PET-OMat-S (machine-learned potential) gives AgS4Cl in I41/amd (remark: without LO-TO splitting) a highest zone-center phonon frequency of 627 cm-1.

SevenNet-l3i5 (machine-learned potential) gives β-silicon nitride (relaxed from P63) a volume of 10.6 Å³/atom. In the lab, Si3N4 (P63/m) shows a volume of 10.42 Å³/atom (diffraction).